Calculated properties

Crystal  Space group  System  experiment  Functional  Remark  Result
orthorhombic AlB3AsSb3  Pmm2, orthorhombic  -  -  DFT (PBEsol)  -  lowest zone-center optical phonon frequency (negative if imaginary) 88.75 cm-1
AlB4N5  R3m  -  -  r2SCAN meta-GGA  -  electron band mass 0.49 m₀
Mg2CdZn3Se6  P3m1  -  -  DFT (PBEsol)  -  cell volume per atom 19.6 Å3/atom
trigonal YScAu2Ge2  P3m1, trigonal  +1.6% (0001) biaxial strain  -  DFT (PBEsol)  doubtful: the average over energy may be far from the value at the Fermi level itself, and can even change the other way  N(E) within ~0.2 eV of E_F 0.248 states/eV per atom
tetragonal HfTiCu  P4/nmm, tetragonal  -  -  DFT (PBEsol)  -  bulk modulus 133 GPa
tetragonal KAlS2  I-4m2, tetragonal  -  -  revTPSS  -  hole eff. mass (directional harmonic avg.) 1.126 m₀
orthorhombic Cd3HgS3Te  Pmm2, orthorhombic  -  -  Stillinger-Weber (force field)  without LO-TO splitting  maximum zone-center phonon frequency (no LO-TO splitting) 376 cm-1
hexagonal SrCuSb  P-6m2, hexagonal  -  SrCuSb (P63/mmc): longitudinal speed of sound = 4.237 km/s (polycrystal, 295 K, ultrasonic pulse), transverse speed of sound = 2.5 km/s (polycrystal, 295 K, ultrasonic pulse)  DFT-LDA  -  C13 23.71 GPa; C33 91.69 GPa; C44 29.90 GPa; Poisson's ratio (Hill) 0.249; polycrystalline longitudinal sound velocity 4.233 km/s; transverse sound velocity v_t of the polycrystalline aggregate 2.447 km/s
tetragonal YNiGe  P4/nmm, tetragonal  -  -  HSE06 hybrid DFT  doubtful: it includes the strain energy of another functional's geometry  enthalpy of formation -0.81 eV per atom
Ga2AlBP4  Amm2  -4.5% uniaxial strain along [010]  -  DFT-LDA  -  energy relative to the unstrained structure 20.19 meV atom⁻¹; tension-positive uniaxial stress -8.171 GPa
tetragonal PbVO2H  P4/mmm, tetragonal  -  -  DFT (PBEsol)  not the ground state; doubtful; without LO-TO splitting  maximum zone-center phonon frequency (no LO-TO splitting) 1064 cm-1
ceria (CeO2)  -  -  a = 5.41 Å (fluorite, X-ray diffraction), density = 7.3 g/cm³ (given as specific gravity)  HSE06 hybrid DFT  -  lattice parameter a 5.394 Å; ρ 7.282 g/cm^3; average nearest-neighbor distance 2.336 Å; average distance from Ce to its 8 nearest neighbors 2.336 Å